First-principles data

With r2SCAN, we obtain for Mg$_4$Zn$_3$O$_7$(401) surface (space group C2/m, monoclinic) a surface energy γ of 1.0 J/m2.
Calculations on Dy$_2$NH$_2$ (space group P-3m1, trigonal) with r2SCAN+rVV10 yield a G-modulus of 84 GPa and a Young's modulus E of 206 GPa.
With RPBE, we obtain for Sc$_2$CoNi$_2$Si(112) surface (space group Cmcm, orthorhombic) a ΔE$_{ads}$ of undissociated N$_2$ at the RPBE level of -0.65 eV.
Calculations on the (201) surface of CaGe2O5 (space group Pbam) (another cut) with r2SCAN yield a surface energy γ of 1.2 J/m2.
With r2SCAN, we obtain for GaAlP$_2$(100) surface (space group Pmc2$_1$, orthorhombic) a surface energy γ of 0.9 J/m2.
With r2SCAN, we obtain for K$_3$Er$_2$RhS$_6$(10-1) surface (space group C2/m, monoclinic) (remark: 4f levels left out) a valence band maximum below the vacuum level of 4.2 eV.
Calculations on zinc selenide (space group Pnnm, orthorhombic) with HSE06 yield a computed band gap E$_g$ of 2.5 eV. In experiments on ZnSe (phase not stated), the band gap is 2.7 eV (300 K, direct; zincblende and wurtzite not distinguished).
Calculations on ZrTeO$_5$ (space group C2/c, monoclinic) with r2SCAN yield an E$_{form}$ of -2.2 eV/atom.
With r2SCAN, we obtain for Er$_2$MnN$_3$ (space group Immm, orthorhombic) a ρ of 9.62 g/cm3 and a decomposition energy ΔE$_d$ (compound minus competing phases) of 44 meV atom⁻¹.
With r2SCAN, we obtain for AgCr$_2$F$_7$(101) surface (space group Imma, orthorhombic) a surface energy γ of 0.8 J/m2.
Calculations on Mg$_4$InPTe$_4$ (space group Imm2, orthorhombic) with HSE06 yield a net spin moment of 0.0 μB/atom.
Calculations on Sc2Se3 (space group Fddd) with HSE06 yield a computed lowest direct bandgap of 1.47 eV. In experiments on Sc2Se3 (Fddd), the band gap is 2.13 eV.
With r2SCAN, we obtain for kesterite Ag$_2$ZnSiSe$_4$ an E$_{form}$ of -0.5 eV/atom.
Calculations on ScIrZn (space group Cmcm, orthorhombic) with r2SCAN yield a ρ of 10.02 g/cm3, a decomposition energy ΔE$_d$ (compound minus competing phases) of 64 meV atom⁻¹, an atomisation energy per atom of 4.96 eV/atom and an electronic density of states at the Fermi level N(E$_F$) of 0.53 per eV per atom.
Calculations on Zr3NiN (space group Cmcm) with r2SCAN yield a B$_0$ of 164 GPa.
Calculations on Cu3Cd2Si (space group P4132) with r2SCAN yield an E$_{form}$ of 0.0 eV/atom.
With r2SCAN, we obtain for interstitial H (H$_{\mathrm{i}}$) in Sc$_6$Ta$_2$C$_7$ (space group C2/m, monoclinic) an E$_b$ of one added H atom of 1.50 eV, a ΔV on adding one H atom of -1.1 Å^3 and a H-induced change in net cell magnetic moment (one atom added) of -0.93 Bohr magnetons.
Calculations on Nd$_2$Ni$_2$S(01-15) surface (space group R-3m, rhombohedral) with r2SCAN (remark: on (01−15), next to Nd and Ni, at a higher saddle than the lowest, with the bond at 1.78 Å) yield a r²SCAN transition state energy for dissociative chemisorption of N$_2$ of 0.11 eV.
With r2SCAN, we obtain for γ-copper iodide (space group F-43m, cubic) a volume of 27 Å³ per atom. Experiment gives it a volume of 27.74 Å³/atom (diffraction).
With r2SCAN+rVV10, we obtain for ZnIn$_2$As$_2$Te (space group P3m1, trigonal) a ρ of 5.62 g/cm3 and an atomisation energy per atom of 3.01 eV/atom.
With r2SCAN+rVV10, we obtain for Be2InAsTe2 (space group Cc) a volume of 24 Å³ per atom.
Calculations on K2Ba2Te3 (space group P213) with HSE06 yield a computed lowest direct bandgap of 3.39 eV.
Calculations on pašavaite (Pd$_3$Pb$_2$Te$_2$) with r2SCAN+rVV10 yield a B$_0$ of 48 GPa.
Calculations on Ba$_2$Sr$_2$Ni$_8$V$_7$MoO$_{32}$ (space group P1, triclinic) with r2SCAN+U yield an E$_{form}$ of -2.3 eV/atom.